Relaxed structures from a DFT study of Co on La's site in La2O3 (P-3m1)

They can include metastable forms and reference structures, such as a clean host or a free molecule. Learned potentials proposed many of the starting structures, and made any amorphous part.

A periodic cell (CoLa47O72, charge -3, atomic moments summing to 1.2 μB), relaxed in r2SCAN:
120
Lattice="-11.8058 -6.8161 0 0 -13.6322 0 -7.8705 0 12.2532" pbc="T T T"
O -5.875 -17.016 0.004
O -3.897 -13.627 0.016
O -7.88 -6.769 0.013
O -3.955 -6.794 0.002
O -11.808 -13.677 0.051
La -9.826 -14.812 1.509
La -5.842 -14.731 1.496
La -11.808 -11.371 1.499
La -7.869 -11.323 1.486
La -3.857 -11.333 1.528
La -1.951 -8.012 1.508
La -9.901 -7.875 1.495
La -5.92 -7.917 1.497
La -7.879 -4.47 1.499
La -3.92 -4.539 1.487
La -1.922 -1.076 1.532
O -11.815 -16.037 2.132
O -7.796 -15.837 2.149
O -9.823 -12.485 2.137
O -5.895 -12.454 2.145
O -7.913 -9.045 2.143
O -9.94 -5.583 2.059
Co -10.96 -17.679 2.209
O -11.789 -9.108 2.179
O -3.958 -9.048 2.182
O -1.963 -5.704 2.158
O -5.9 -5.649 2.15
O -3.906 -2.265 2.168
O -2.079 -12.549 2.29
O -13.732 -14.787 3.942
O -9.833 -14.699 3.946
O -5.872 -14.729 3.94
O -11.804 -11.383 3.937
O -7.873 -11.313 3.929
O -9.857 -7.863 3.922
O -5.943 -7.917 3.938
O -7.822 -4.543 3.93
O -3.915 -4.543 3.942
O -3.978 -11.309 3.984
O -13.764 -7.988 3.991
La -9.871 -5.559 4.54
La -13.869 -19.349 4.617
La -11.747 -15.946 4.575
La -7.876 -15.891 4.59
La -13.759 -12.513 4.603
La -9.827 -12.469 4.602
La -5.924 -12.468 4.6
La -11.788 -9.089 4.637
La -7.903 -9.031 4.594
La -3.95 -9.044 4.638
La -5.895 -5.661 4.607
La -3.94 -2.274 4.612
O -11.917 -18.216 5.12
O -11.785 -13.585 6.141
O -7.854 -13.586 6.107
O -3.957 -13.618 6.087
O -13.769 -10.253 6.135
O -9.829 -10.193 6.093
O -5.952 -10.181 6.145
O -7.838 -6.812 6.138
O -3.924 -6.797 6.088
O -5.886 -3.39 6.089
O -9.574 -3.257 6.163
O -14.102 -16.84 6.255
O -11.818 -7.169 6.262
La -11.829 -4.548 7.548
La -15.759 -18.104 7.649
La -13.8 -14.786 7.62
La -9.814 -14.759 7.626
La -15.733 -11.343 7.622
La -13.73 -7.969 7.632
La -9.875 -7.952 7.641
La -7.879 -4.503 7.615
La -11.804 -11.4 7.665
La -7.869 -11.334 7.665
La -5.97 -7.923 7.66
La -5.881 -1.082 7.654
O -11.798 -15.927 8.219
O -13.775 -5.66 8.234
O -9.865 -5.648 8.238
O -13.795 -12.487 8.296
O -9.81 -12.477 8.321
O -5.925 -12.458 8.326
O -15.748 -9.082 8.276
O -7.891 -9.098 8.342
O -5.892 -5.639 8.275
O -7.817 -2.229 8.32
O -15.814 -15.835 8.355
O -11.803 -9.158 8.361
O -9.87 -14.764 10.043
O -15.731 -18.172 10.072
O -17.779 -14.695 10.074
O -13.722 -14.749 10.068
O -11.813 -11.425 10.089
O -7.872 -11.351 10.143
O -15.742 -11.336 10.07
O -17.665 -7.893 10.084
O -13.799 -7.909 10.068
O -9.835 -7.912 10.078
O -7.886 -4.573 10.067
O -11.818 -4.538 10.092
La -15.766 -15.858 10.744
La -11.793 -15.906 10.718
La -17.708 -12.467 10.733
La -13.779 -12.489 10.743
La -15.74 -9.062 10.735
La -13.782 -5.656 10.724
La -9.861 -5.671 10.723
La -7.862 -2.244 10.742
La -17.726 -19.262 10.835
La -9.811 -12.49 10.822
La -11.806 -9.104 10.76
La -7.879 -9.098 10.83
O -17.489 -16.844 12.059
O -10.099 -10.097 12.126
O -7.906 -0.273 12.109
O -15.719 -13.592 12.21
O -17.712 -10.22 12.223
O -13.827 -10.177 12.226
O -9.843 -3.448 12.235

A periodic cell (CoLa47O72, charge -1, atomic moments summing to 2.9 μB), relaxed in r2SCAN:
120
Lattice="-11.8058 -6.8161 0 0 -13.6322 0 -7.8705 0 12.2532" pbc="T T T"
O -11.82 -13.768 0.061
O -3.811 -13.582 0.061
O -7.977 -6.737 0.06
La -9.875 -14.873 1.504
La -5.884 -14.764 1.498
La -11.808 -11.379 1.498
La -7.869 -11.361 1.484
La -3.825 -11.344 1.504
La -1.936 -8.046 1.501
La -9.907 -7.87 1.504
La -5.914 -7.941 1.498
La -7.964 -4.525 1.501
La -3.934 -4.545 1.488
La -1.901 -1.066 1.501
O -9.835 -12.539 2.131
O -5.866 -12.475 2.131
O -7.905 -9.07 2.131
O -5.932 -5.664 2.142
O -1.967 -5.717 2.142
O -3.903 -2.256 2.142
O -11.804 -16.204 2.182
O -7.849 -15.89 2.191
O -1.708 -12.35 2.182
O -11.801 -9.116 2.191
O -3.957 -9.08 2.191
O -10.094 -5.534 2.181
Co -11.804 -18.179 2.282
O -13.743 -14.789 3.934
O -9.866 -14.791 3.937
O -5.881 -14.753 3.935
O -11.801 -11.389 3.935
O -7.869 -11.362 3.916
O -3.902 -11.377 3.937
O -13.77 -7.92 3.934
O -9.841 -7.918 3.936
O -5.927 -7.944 3.934
O -7.9 -4.561 3.933
O -3.934 -4.546 3.921
O -11.805 -18.178 4.402
La -7.857 -15.902 4.621
La -13.779 -12.508 4.586
La -9.829 -12.511 4.582
La -5.894 -12.485 4.582
La -11.807 -9.102 4.622
La -7.886 -9.091 4.581
La -3.943 -9.081 4.62
La -5.908 -5.671 4.585
La -3.922 -2.274 4.586
La -13.793 -19.33 4.665
La -11.808 -15.881 4.666
La -9.813 -5.692 4.666
O -11.799 -13.636 6.116
O -7.87 -13.634 6.087
O -3.936 -13.627 6.113
O -13.777 -10.22 6.072
O -9.837 -10.227 6.086
O -5.902 -10.226 6.086
O -7.873 -6.822 6.114
O -3.927 -6.816 6.071
O -5.905 -3.417 6.072
O -13.885 -16.962 6.172
O -11.816 -6.956 6.173
O -9.711 -3.35 6.173
La -15.749 -18.151 7.638
La -13.779 -14.776 7.638
La -9.81 -14.776 7.639
La -15.74 -11.362 7.607
La -11.794 -11.395 7.638
La -7.87 -11.362 7.639
La -13.762 -7.957 7.638
La -9.855 -7.973 7.639
La -5.936 -7.948 7.637
La -11.805 -4.545 7.59
La -7.871 -4.536 7.638
La -5.878 -1.112 7.637
O -11.797 -15.927 8.248
O -13.758 -5.665 8.246
O -9.859 -5.677 8.247
O -15.765 -15.872 8.294
O -13.786 -12.49 8.271
O -9.814 -12.491 8.297
O -5.919 -12.481 8.296
O -15.74 -9.105 8.27
O -11.82 -9.128 8.296
O -7.876 -9.114 8.296
O -5.888 -5.675 8.272
O -7.827 -2.268 8.296
O -15.732 -18.195 10.044
O -9.857 -14.768 10.046
O -9.826 -7.937 10.045
O -17.752 -14.746 10.055
O -13.71 -14.743 10.081
O -15.74 -11.361 10.067
O -11.804 -11.412 10.056
O -7.87 -11.362 10.123
O -17.665 -7.927 10.056
O -13.827 -7.912 10.081
O -7.877 -4.613 10.082
O -11.805 -4.546 10.053
La -15.746 -15.89 10.739
La -11.778 -15.915 10.727
La -17.693 -12.509 10.735
La -13.77 -12.48 10.734
La -15.756 -9.096 10.734
La -11.815 -9.101 10.739
La -13.779 -5.653 10.726
La -9.858 -5.7 10.726
La -7.854 -2.276 10.739
La -17.72 -19.294 10.79
La -9.814 -12.496 10.791
La -7.88 -9.11 10.791
O -17.445 -16.891 12.133
O -10.098 -10.073 12.132
O -7.871 -0.303 12.133
O -13.762 -17.033 12.234
O -15.716 -13.63 12.217
O -17.717 -10.247 12.217
O -13.787 -10.207 12.216
O -11.816 -6.812 12.235
O -9.835 -3.423 12.236

A periodic cell (CoLa47O72, charge +1, atomic moments summing to 4.7 μB), relaxed in r2SCAN:
120
Lattice="-11.8058 -6.8161 0 0 -13.6322 0 -7.8705 0 12.2532" pbc="T T T"
O -5.943 -17.049 0.014
O -7.909 -13.66 0.01
O -9.844 -10.18 0.01
O -5.862 -10.247 0.01
O -3.91 -6.848 0.014
O -1.955 -3.374 0.014
O -11.808 -13.82 0.097
O -3.777 -13.543 0.096
O -8.032 -6.726 0.096
La -9.82 -14.835 1.474
La -5.884 -14.762 1.515
La -11.808 -11.383 1.514
La -7.872 -11.363 1.496
La -3.889 -11.315 1.473
La -1.988 -8.025 1.471
La -9.904 -7.938 1.475
La -5.92 -7.943 1.513
La -7.922 -4.495 1.472
La -3.936 -4.547 1.491
La -1.898 -1.119 1.471
O -11.803 -16.386 2.11
O -9.836 -12.529 2.142
O -5.879 -12.481 2.142
O -1.554 -12.255 2.112
O -7.899 -9.078 2.142
O -5.929 -5.663 2.138
O -1.973 -5.714 2.139
O -10.257 -5.444 2.111
O -3.905 -2.263 2.139
O -7.837 -15.886 2.212
O -11.805 -9.129 2.213
O -3.971 -9.073 2.212
Co -11.807 -18.178 2.343
O -13.703 -14.813 3.897
O -9.905 -14.809 3.903
O -7.871 -11.362 3.93
O -3.87 -11.401 3.903
O -13.773 -7.87 3.897
O -9.84 -7.876 3.903
O -7.945 -4.588 3.896
O -3.936 -4.546 3.923
O -5.88 -14.759 3.957
O -11.808 -11.389 3.956
O -5.926 -7.941 3.955
O -11.806 -18.177 4.192
La -7.868 -15.911 4.617
La -13.788 -12.519 4.577
La -9.828 -12.514 4.582
La -5.894 -12.482 4.584
La -11.81 -9.09 4.618
La -7.892 -9.091 4.582
La -3.934 -9.086 4.617
La -5.915 -5.661 4.576
La -3.911 -2.274 4.576
La -13.824 -19.34 4.756
La -11.804 -15.847 4.756
La -9.791 -5.712 4.758
O -15.685 -20.415 6.106
O -13.795 -17.025 6.132
O -11.804 -13.7 6.106
O -7.896 -13.656 6.079
O -13.783 -10.186 6.065
O -9.847 -10.194 6.079
O -5.875 -10.236 6.079
O -11.813 -6.846 6.132
O -7.929 -6.787 6.106
O -3.897 -6.832 6.065
O -9.812 -3.402 6.131
O -5.935 -3.44 6.066
La -15.743 -11.363 7.597
La -11.797 -11.368 7.628
La -7.872 -11.363 7.63
La -5.914 -7.963 7.631
La -5.906 -1.127 7.629
La -15.761 -18.169 7.661
La -13.778 -14.76 7.664
La -9.821 -14.762 7.661
La -13.783 -7.964 7.667
La -9.84 -7.975 7.66
La -7.86 -4.55 7.666
La -11.807 -4.547 7.668
O -15.745 -15.888 8.282
O -11.806 -15.918 8.286
O -13.783 -12.479 8.265
O -9.827 -12.482 8.278
O -5.926 -12.496 8.279
O -15.756 -9.107 8.266
O -11.823 -9.102 8.283
O -7.865 -9.111 8.28
O -13.766 -5.676 8.287
O -9.85 -5.679 8.286
O -5.883 -5.687 8.268
O -7.853 -2.283 8.283
O -17.741 -14.753 10.041
O -11.809 -11.398 10.039
O -17.68 -7.937 10.04
O -15.744 -18.207 10.056
O -9.865 -14.755 10.056
O -13.711 -14.725 10.113
O -15.743 -11.362 10.083
O -7.872 -11.363 10.118
O -13.847 -7.922 10.114
O -9.814 -7.941 10.056
O -7.865 -4.625 10.114
O -11.808 -4.547 10.112
La -15.743 -15.898 10.738
La -11.778 -15.901 10.744
La -17.684 -12.53 10.73
La -13.763 -12.46 10.728
La -15.784 -9.098 10.729
La -11.814 -9.095 10.738
La -13.795 -5.66 10.745
La -9.85 -5.71 10.744
La -7.866 -2.277 10.738
La -17.732 -19.307 10.785
La -9.823 -12.484 10.784
La -7.868 -9.113 10.786
O -17.429 -16.878 12.152
O -10.122 -10.066 12.151
O -7.87 -0.326 12.152

A periodic cell (CoLa47O72, charge +3, atomic moments summing to 2.9 μB), relaxed in r2SCAN with forces of up to 0.11 eV/Å left:
120
Lattice="-11.8058 -6.8161 0 0 -13.6322 0 -7.8705 0 12.2532" pbc="T T T"
O -9.835 -10.211 0.025
O -11.769 -6.814 0.019
O -1.919 -3.322 0.035
O -11.796 -13.704 0.057
O -5.848 -10.258 0.059
O -7.917 -6.803 0.076
O -3.739 -13.494 0.163
O -10.153 -17.32 0.375
O -0.572 -12.556 0.841
La -3.988 -11.256 1.398
La -9.827 -14.751 1.496
La -5.871 -14.742 1.52
La -11.789 -11.369 1.524
La -7.86 -11.365 1.529
La -9.802 -7.988 1.546
La -1.982 -8.002 1.466
La -5.906 -7.943 1.517
La -7.826 -4.555 1.509
La -3.911 -4.55 1.507
La -1.949 -1.183 1.451
Co -11.169 -17.919 1.845
O -11.777 -16.198 2.019
O -7.861 -15.895 2.11
O -1.956 -5.698 2.144
O -9.926 -5.626 2.145
O -3.895 -2.265 2.144
O -9.825 -12.515 2.178
O -5.883 -12.471 2.163
O -11.793 -9.089 2.175
O -7.861 -9.1 2.191
O -3.957 -9.046 2.203
O -5.884 -5.671 2.159
O -11.838 -18.242 3.538
O -3.751 -11.425 3.792
O -13.761 -7.775 3.813
O -13.697 -14.8 3.887
O -9.87 -14.798 3.89
O -5.889 -14.762 3.949
O -9.817 -7.936 3.946
O -7.872 -4.551 3.915
O -3.915 -4.528 3.948
O -7.836 -11.378 3.994
O -11.798 -11.346 3.977
O -5.896 -7.955 3.972
La -11.793 -15.952 4.608
La -7.863 -15.906 4.587
La -13.769 -12.521 4.581
La -9.825 -12.508 4.618
La -5.813 -12.474 4.576
La -11.819 -9.055 4.598
La -7.859 -9.092 4.63
La -3.9 -9.091 4.592
La -9.832 -5.678 4.636
La -5.884 -5.682 4.612
La -3.884 -2.248 4.584
La -13.738 -19.288 4.827
O -13.636 -17.078 6.045
O -9.966 -17.123 6.003
O -11.799 -6.669 6.042
O -15.653 -20.37 6.09
O -15.688 -13.667 6.074
O -11.792 -13.699 6.114
O -7.88 -13.695 6.145
O -5.754 -10.254 6.111
O -9.827 -10.194 6.117
O -13.802 -10.079 6.064
O -7.892 -6.78 6.119
O -5.918 -3.425 6.132
La -13.707 -14.709 7.618
La -7.863 -11.368 7.634
La -15.764 -11.331 7.614
La -11.787 -11.308 7.601
La -9.789 -7.953 7.625
La -7.837 -4.603 7.635
La -5.967 -1.14 7.637
La -15.768 -18.157 7.714
La -9.832 -14.717 7.663
La -5.852 -7.998 7.668
La -13.826 -7.941 7.688
La -11.771 -4.523 7.701
O -13.784 -12.443 8.238
O -11.816 -9.024 8.237
O -15.646 -15.874 8.334
O -11.773 -15.887 8.342
O -9.839 -12.458 8.266
O -5.887 -12.507 8.317
O -15.8 -9.063 8.307
O -7.828 -9.096 8.279
O -9.821 -5.676 8.314
O -5.872 -5.744 8.315
O -13.78 -5.639 8.334
O -7.902 -2.329 8.292
O -11.826 -11.338 10.016
O -9.796 -7.944 10.044
O -13.685 -14.682 10.116
O -9.803 -14.712 10.132
O -15.755 -11.335 10.081
O -7.866 -11.349 10.07
O -17.785 -7.928 10.143
O -13.856 -7.919 10.112
O -7.841 -4.597 10.105
O -11.776 -4.528 10.149
O -15.787 -18.116 10.203
O -17.687 -14.876 10.204
La -15.592 -15.82 10.747
La -13.78 -12.406 10.696
La -11.815 -9.039 10.701
La -7.892 -2.361 10.713
La -17.73 -19.296 10.782
La -11.75 -15.892 10.753
La -17.68 -12.548 10.759
La -9.855 -12.395 10.782
La -15.807 -9.066 10.754
La -7.931 -9.123 10.799
La -13.768 -5.655 10.774
La -9.828 -5.719 10.752
O -10.154 -10.057 12.138
O -13.761 -17.005 12.249
O -11.778 -6.828 12.241
O -15.73 -13.621 12.251

A periodic cell (CoLa23O36, atomic moments summing to 3.8 μB), relaxed in r2SCAN:
60
Lattice="7.8705 0 -6.1266 -3.9353 6.8161 -6.1266 3.9353 6.8161 6.1266" pbc="T T T"
O 5.946 5.777 -8.404
O 1.91 5.775 -8.33
La 3.948 4.539 -7.644
La 5.917 7.897 -7.535
La 1.919 7.966 -7.536
O 3.938 9.087 -7.431
O 5.699 3.57 -6.288
O 3.996 6.536 -6.053
O 7.821 6.62 -6.081
O -0.137 6.947 -6.085
O 6.113 10.417 -6.053
La 4.003 2.27 -4.663
La -2 5.726 -4.668
La 3.933 9.083 -4.724
La 1.986 5.647 -4.63
La 5.885 5.581 -4.647
La -0.073 9.15 -4.641
La 7.889 9.115 -4.63
La 6.001 12.529 -4.643
Co 7.879 2.269 -4.154
O 5.883 7.94 -4.067
O 1.972 7.97 -4.059
O 3.958 11.342 -4.07
O -0.034 4.541 -4.025
O 6.32 1.384 -3.942
O 7.89 4.063 -3.944
O 3.918 4.491 -3.922
O -2.382 8.179 -3.94
O 7.925 11.361 -3.923
O 4.004 2.18 -2.28
O 9.735 5.671 -2.277
O -0.002 2.272 -2.216
O 1.926 5.709 -2.228
O 6.022 5.675 -2.203
O -0.049 8.986 -2.193
O 7.868 9.028 -2.238
O 3.936 9.086 -2.225
O 2.025 12.521 -2.241
La 1.984 7.943 -1.587
La 5.899 7.957 -1.59
La 3.928 11.352 -1.592
La 1.963 1.17 -1.535
La -0.028 4.525 -1.537
La 3.932 4.53 -1.514
La 9.868 7.94 -1.536
La 0.003 11.37 -1.518
La 7.916 4.578 -1.406
O 2.225 3.489 -0.158
O -0.023 13.367 -0.156
O 3.94 6.796 -0.072
O 5.928 10.222 -0.061
O 1.961 10.257 -0.059
O 8.064 6.872 0.049
O 5.636 3.483 0.077
La 1.937 5.624 1.466
La 5.874 5.681 1.496
La 3.942 9.09 1.45
O 1.991 7.918 2.087
O 5.924 7.988 2.096
O 3.904 4.585 2.199

A periodic cell (CoLa23O36, charge -2, atomic moments summing to 2 μB), relaxed in r2SCAN with forces of up to 0.24 eV/Å left:
60
Lattice="7.8705 0 -6.1266 -3.9353 6.8161 -6.1266 3.9353 6.8161 6.1266" pbc="T T T"
Co 3.984 8.048 -10.56
O 1.934 5.7 -8.388
O 6 5.743 -8.3
La 3.969 4.573 -7.665
La 2.023 7.936 -7.705
La 5.938 7.985 -7.68
O 3.96 9.188 -7.454
O 5.686 3.536 -6.313
O 3.872 6.618 -6.133
O -0.012 6.838 -6.137
O 6.192 10.36 -6.059
La 3.922 9.111 -4.798
La 5.922 5.63 -4.654
La 1.986 5.704 -4.651
La -0.027 9.191 -4.659
La 5.995 12.476 -4.675
La 4.028 2.266 -4.638
La -1.918 5.708 -4.6
La 7.887 9.094 -4.65
O 1.976 8.006 -4.058
O 5.869 7.96 -4.094
O 3.954 11.358 -4.085
O 6.066 1.217 -4.02
O 3.93 4.518 -3.964
O -2.04 8.055 -3.972
O 0.039 4.535 -3.926
O 7.898 4.664 -3.907
O 7.965 11.341 -3.934
O 3.938 9.119 -2.281
O 4.022 2.235 -2.23
O 5.905 5.745 -2.206
O 1.968 5.752 -2.219
O 0.014 9.117 -2.219
O 7.857 9.058 -2.224
O 2.033 12.559 -2.219
O 0.037 2.289 -2.137
O 9.877 5.766 -2.12
La 7.887 4.668 -1.569
La 1.991 7.996 -1.57
La 5.881 8.003 -1.575
La 3.951 11.359 -1.581
La 2.016 1.204 -1.474
La 3.939 4.555 -1.528
La 9.86 8.046 -1.461
La 0.05 11.416 -1.496
La 0.056 4.542 -1.449
O 2.221 3.539 -0.192
O 2.038 10.239 -0.065
O 5.851 10.24 -0.079
O 0.063 6.848 -0.032
O 3.973 6.929 -0.038
O 7.906 6.878 -0.017
O 0.099 13.498 0.02
O 5.676 3.579 0.089
La 1.95 5.705 1.534
La 5.905 5.717 1.473
La 3.976 9.103 1.501
O 3.926 4.631 2.217
O 2.014 7.986 2.194
O 5.948 8.015 2.168

A periodic cell (CoLa47O72, charge -2, atomic moments summing to 2 μB), relaxed in r2SCAN:
120
Lattice="-11.8058 -6.8161 0 0 -13.6322 0 -7.8705 0 12.2532" pbc="T T T"
O -3.872 -13.621 0.042
O -11.796 -7.001 0.01
O -0.015 -6.851 0.009
O -7.89 -6.788 0.043
O -1.981 -3.427 0.014
La -9.857 -14.853 1.534
La -5.874 -14.769 1.508
La -11.81 -11.43 1.508
La -7.843 -11.387 1.497
La -3.84 -11.353 1.509
La -9.857 -7.985 1.507
La -1.939 -8.026 1.534
La -5.905 -7.944 1.505
La -3.947 -4.559 1.501
La -7.926 -4.537 1.51
La -1.931 -1.172 1.509
Co -11.793 -19.261 1.76
O -9.815 -12.532 2.15
O -7.828 -15.908 2.186
O -5.853 -12.481 2.155
O -1.835 -12.457 2.17
O -11.794 -9.182 2.173
O -7.858 -9.114 2.158
O -3.959 -9.094 2.19
O -5.928 -5.671 2.171
O -1.982 -5.715 2.172
O -9.943 -5.646 2.165
O -3.928 -2.289 2.178
O -11.801 -15.806 2.274
O -7.845 -11.383 3.942
O -3.88 -11.379 3.944
O -13.778 -7.976 3.944
O -9.815 -7.986 3.937
O -5.927 -7.943 3.949
O -7.904 -4.566 3.944
O -13.809 -14.769 3.997
O -9.784 -14.77 3.986
O -5.868 -14.75 3.951
O -11.798 -11.421 3.954
O -3.946 -4.556 3.957
La -13.747 -19.35 4.601
La -7.832 -15.914 4.641
La -11.796 -15.836 4.601
La -13.786 -12.502 4.618
La -9.814 -12.505 4.609
La -5.863 -12.495 4.607
La -11.799 -9.121 4.614
La -7.86 -9.111 4.612
La -3.958 -9.094 4.642
La -9.837 -5.728 4.597
La -5.921 -5.686 4.613
La -3.93 -2.285 4.622
O -11.788 -18.139 4.862
O -11.782 -13.63 6.114
O -9.821 -10.255 6.107
O -13.774 -10.238 6.1
O -5.891 -10.229 6.098
O -15.725 -6.812 6.11
O -7.883 -6.835 6.108
O -3.974 -6.803 6.127
O -5.908 -3.413 6.103
O -14.002 -16.905 6.248
O -7.82 -13.627 6.155
O -11.798 -7.089 6.164
O -9.57 -3.268 6.255
La -11.793 -4.519 7.51
La -15.714 -18.138 7.641
La -13.792 -14.792 7.63
La -15.746 -11.364 7.631
La -11.785 -11.404 7.65
La -13.738 -7.968 7.624
La -9.854 -7.977 7.637
La -7.884 -4.502 7.644
La -9.782 -14.779 7.651
La -7.854 -11.368 7.666
La -5.935 -7.933 7.667
La -5.874 -1.09 7.676
O -11.783 -15.918 8.239
O -13.719 -5.669 8.219
O -9.864 -5.672 8.231
O -15.789 -15.863 8.342
O -13.786 -12.493 8.274
O -9.806 -12.49 8.325
O -5.892 -12.469 8.335
O -11.803 -9.15 8.319
O -15.739 -9.096 8.285
O -7.87 -9.113 8.319
O -5.904 -5.665 8.3
O -7.796 -2.239 8.373
O -15.697 -18.188 10.06
O -13.717 -14.756 10.069
O -9.829 -14.761 10.097
O -17.755 -14.733 10.092
O -15.741 -11.358 10.074
O -11.804 -11.42 10.072
O -7.859 -11.361 10.137
O -17.664 -7.906 10.121
O -13.799 -7.923 10.06
O -9.824 -7.93 10.056
O -7.887 -4.556 10.097
O -11.792 -4.533 10.056
La -11.785 -15.917 10.72
La -13.773 -12.496 10.737
La -15.727 -9.085 10.739
La -11.802 -9.107 10.746
La -13.742 -5.664 10.715
La -9.856 -5.687 10.721
La -17.685 -19.255 10.82
La -15.744 -15.888 10.756
La -17.713 -12.493 10.751
La -9.818 -12.474 10.813
La -7.882 -9.107 10.817
La -7.84 -2.26 10.773
O -17.45 -16.915 12.111
O -10.078 -10.091 12.113
O -15.679 -13.607 12.226
O -17.695 -10.237 12.239
O -13.781 -10.213 12.221
O -11.848 -6.789 12.229
O -13.735 -3.403 12.249

A periodic cell (CoLa23O36, charge -2, atomic moments summing to 2 μB), relaxed in r2SCAN with forces of up to 0.11 eV/Å left:
60
Lattice="7.8705 0 -6.1266 -3.9353 6.8161 -6.1266 3.9353 6.8161 6.1266" pbc="T T T"
O 5.926 5.751 -8.351
O 1.942 5.673 -8.332
O 3.904 9.093 -8.012
La 3.954 4.549 -7.673
La 1.917 7.947 -7.746
La 5.921 7.984 -7.672
O 5.665 3.549 -6.317
O 6.022 10.225 -6.156
O 3.937 6.713 -6.111
O -0.07 6.826 -6.147
La 3.934 9.079 -4.757
La 5.879 5.613 -4.678
La 1.934 5.693 -4.687
La 7.878 9.08 -4.658
La -0.052 9.169 -4.683
La 5.965 12.535 -4.663
La 3.946 2.262 -4.637
La -1.986 5.754 -4.649
O 5.891 7.938 -4.067
O 1.954 7.989 -4.09
O 3.967 11.358 -4.089
O 5.796 1.085 -3.975
O -0.034 4.543 -3.98
O 3.887 4.535 -3.987
O 7.845 4.454 -3.986
O -2.068 8.038 -4.031
O 7.907 11.354 -3.978
Co 8.527 2.68 -3.879
O 1.918 5.733 -2.28
O 5.911 5.705 -2.252
O 3.924 9.094 -2.319
O -0.016 2.287 -2.158
O 3.897 2.267 -2.185
O 9.774 5.731 -2.173
O 0.02 9.053 -2.246
O 7.848 9.062 -2.241
O 2.014 12.508 -2.246
La 1.979 7.966 -1.591
La 5.884 7.962 -1.583
La 3.927 11.339 -1.59
La -0.021 11.375 -1.552
La 1.915 1.133 -1.476
La -0.002 4.539 -1.485
La 3.895 4.57 -1.548
La 7.843 4.585 -1.526
La 9.84 8 -1.468
O 2.141 3.63 -0.169
O 0.045 13.365 -0.181
O 3.93 6.882 -0.095
O 7.806 6.863 -0.067
O 2.008 10.178 -0.08
O 5.807 10.203 -0.07
O 5.796 3.526 -0.001
O 0.031 6.777 -0.019
La 1.925 5.652 1.503
La 5.912 5.708 1.463
La 3.919 9.105 1.482
O 3.94 4.614 2.155
O 1.976 7.96 2.174
O 5.875 7.98 2.168

A periodic cell (CoLa47O72, charge -2, atomic moments summing to 2 μB), relaxed in r2SCAN with forces of up to 0.10 eV/Å left:
120
Lattice="-11.8058 -6.8161 0 0 -13.6322 0 -7.8705 0 12.2532" pbc="T T T"
O -11.804 -13.682 0.028
O -7.907 -6.777 0.022
La -9.824 -14.826 1.515
La -5.859 -14.743 1.503
La -11.801 -11.377 1.5
La -7.868 -11.337 1.484
La -3.871 -11.326 1.519
La -1.943 -8.016 1.508
La -9.892 -7.883 1.509
La -5.918 -7.929 1.506
La -7.908 -4.492 1.518
La -3.925 -4.545 1.497
La -1.914 -1.088 1.523
O -11.79 -15.997 2.169
O -7.808 -15.863 2.194
O -2.087 -12.558 2.22
O -9.823 -12.506 2.15
O -5.887 -12.466 2.152
O -11.788 -9.116 2.202
O -7.899 -9.06 2.153
O -3.952 -9.045 2.201
O -5.91 -5.657 2.16
O -1.963 -5.704 2.16
O -9.912 -5.607 2.163
O -3.904 -2.264 2.164
Co -11.108 -17.768 2.29
O -11.797 -11.379 3.948
O -7.868 -11.342 3.927
O -3.924 -4.539 3.943
O -13.749 -14.772 3.96
O -9.825 -14.743 3.967
O -5.872 -14.743 3.959
O -3.956 -11.314 3.986
O -13.75 -7.976 3.994
O -9.844 -7.921 3.958
O -5.925 -7.931 3.954
O -7.846 -4.541 3.967
O -11.816 -18.176 4.292
La -13.801 -19.314 4.562
La -11.784 -15.885 4.637
La -7.86 -15.895 4.622
La -13.767 -12.495 4.607
La -9.821 -12.489 4.607
La -5.904 -12.473 4.606
La -11.792 -9.099 4.639
La -7.88 -9.076 4.601
La -3.938 -9.059 4.637
La -9.818 -5.662 4.636
La -5.891 -5.666 4.611
La -3.924 -2.27 4.613
O -11.789 -13.611 6.134
O -7.857 -13.602 6.115
O -3.953 -13.617 6.133
O -13.767 -10.247 6.111
O -9.823 -10.225 6.106
O -5.941 -10.205 6.125
O -7.867 -6.82 6.137
O -3.925 -6.804 6.094
O -5.887 -3.4 6.102
O -13.849 -16.956 6.183
O -11.787 -6.912 6.196
O -9.735 -3.359 6.157
La -15.745 -18.155 7.627
La -13.778 -14.784 7.628
La -9.815 -14.756 7.644
La -15.73 -11.352 7.626
La -13.75 -7.941 7.616
La -9.846 -7.947 7.645
La -11.814 -4.549 7.584
La -7.868 -4.522 7.631
La -5.874 -1.095 7.645
La -11.797 -11.384 7.654
La -7.867 -11.349 7.665
La -5.945 -7.945 7.65
O -15.773 -15.88 8.286
O -11.789 -15.916 8.25
O -13.779 -12.497 8.282
O -9.817 -12.483 8.327
O -5.913 -12.467 8.319
O -15.728 -9.086 8.269
O -11.805 -9.113 8.292
O -7.882 -9.101 8.33
O -13.766 -5.662 8.256
O -9.848 -5.656 8.258
O -5.89 -5.667 8.273
O -7.835 -2.249 8.289
O -11.809 -4.538 10.049
O -15.733 -18.19 10.054
O -13.741 -14.764 10.053
O -9.856 -14.756 10.06
O -17.75 -14.737 10.064
O -15.737 -11.352 10.068
O -11.808 -11.397 10.073
O -7.876 -11.357 10.143
O -17.66 -7.921 10.06
O -13.802 -7.909 10.058
O -9.825 -7.916 10.057
O -7.867 -4.581 10.064
La -15.759 -15.895 10.732
La -11.793 -15.895 10.722
La -17.699 -12.494 10.737
La -13.767 -12.504 10.736
La -15.734 -9.08 10.732
La -11.799 -9.088 10.738
La -13.777 -5.657 10.722
La -9.845 -5.672 10.727
La -7.853 -2.254 10.739
La -17.726 -19.289 10.816
La -9.821 -12.482 10.826
La -7.882 -9.105 10.826
O -17.478 -16.884 12.12
O -10.096 -10.064 12.117
O -7.852 -0.289 12.122
O -13.755 -17.02 12.245
O -15.716 -13.617 12.223
O -11.803 -13.635 12.228
O -17.708 -10.239 12.231
O -13.81 -10.182 12.229
O -11.825 -6.788 12.243
O -9.83 -3.454 12.233
